Within r²SCAN+D3(BJ)-ATM, InTe (P6₃/mmc) is found to have a volume of 36.3 Å³/atom. As measured, InTe (Fm-3m) has a volume of 29.22 Å³/atom (diffraction).
Within DFT (r2SCAN), Sc2O3 (R-3c) (-1% uniaxial strain along [1-100]) is found to have a volume of 11.6 Å³/atom. In the lab, unstrained Sc2O3 (Ia-3) shows a volume of 11.92 Å³/atom (diffraction).
Within DFT-PBE, Se (Pbam) is found to have a volume of 25.7 Å³/atom. Experiment gives Se (P21/c) a volume of 29.81 Å³/atom (299 K, diffraction).
Within DFT-PBE, PbTiO3 (Amm2) is found to have a volume of 13.1 Å³/atom. When PbTiO3 (P4mm) is measured, the volume is 12.68 Å³/atom (298 K, diffraction).
MgCd3Zn4O8 (P3m1) (-0.5% uniaxial strain along [0001]) was studied in MACE-MPA-0 (machine-learned potential), where its volume equals 14.0 Å³/atom.
CaFe₂O₄ (Cmcm) (uniaxial [001] strain of -1%) was studied in rigid-ion Morse (force field), where its volume equals 10.3 Å³/atom.
Within DFT-PBE, Au2CuInSn (P3m1) (-1.5% biaxial strain in the (11-20) plane) is found to have a volume of 20.5 Å³/atom.
Within PBE+rVV10L, W₂MoSi₆ (Fmmm) is found to have a volume of 13.6 Å³/atom.
Ti6Co8Ni8Ge7 (Fm-3m) was studied in DFT-PBE, where its volume equals 12.6 Å³/atom.
B1 InN was studied in PBE+D3(BJ), where its volume equals 12.9 Å³/atom. Experimentally, InN (P63mc) has a volume of 15.39 Å³/atom (diffraction).
Within DFT-PBE, ordered Mg₀.₅Zn₀.₅SnO₃ (R3) (+1% equibiaxial strain in (112̄0)) is found to have a volume of 12.0 Å³/atom.
Within DFT-PBEsol, Fe2CoPd5 (P4/mmm) (-0.75% biaxial strain in the (100) plane) is found to have a volume of 13.3 Å³/atom.
Within PET-OMat-S (machine-learned potential), Ti₂CoAuP₂ (Pmn2₁) is found to have a volume of 14.2 Å³/atom.
Within DFT-PBEsol, RuCuAl₄ (P4/mmm) (+0.75% equibiaxial strain in (110)) is found to have a volume of 16.5 Å³/atom.
Within SevenNet-l3i5+D3(BJ) (machine-learned potential), YSc₄GaN₆ (P4mm) (uniaxial [001] strain of +1%) is found to have a volume of 11.7 Å³/atom.
Within DFT-PBE, LuAlO3 (C2/m) (at 2 GPa) is found to have a volume of 11.5 Å³/atom.
CuAl₃ (Pm3̄m) was studied in PET-OMAD-S (machine-learned potential), where its volume equals 14.7 Å³/atom.
Within r²SCAN+rVV10, CuSn₂ZnO₄ (P4mm) (2 GPa) is found to have a volume of 13.5 Å³/atom.
Within MACE-MPA-0 (machine-learned potential), alpha-Sn₂P₂O₇ (-0.5% equibiaxial strain in (001)) is found to have a volume of 16.3 Å³/atom. In experiments on unstrained Sn2P2O7 (P-1), the volume is 15.19 Å³/atom (293 K, diffraction).
Sc3GaN4 (Cmmm) was studied in DFT-PBEsol, where its volume equals 10.8 Å³/atom.
LiScBi₂O₇ (C2) was studied in DFT-PBE, where its volume equals 14.0 Å³/atom.
Ga₂AlSb₃ (P3m1) was studied in DFT (r2SCAN), where its volume equals 29.1 Å³/atom.
Within PBE+D3(BJ), Al3PAs2 (I-4m2) is found to have a volume of 21.9 Å³/atom.
Within rev-vdW-DF2, BAs (P6₃/mmc) is found to have a volume of 18.2 Å³/atom. Experimentally, BAs (F-43m) has a volume of 13.63 Å³/atom (diffraction).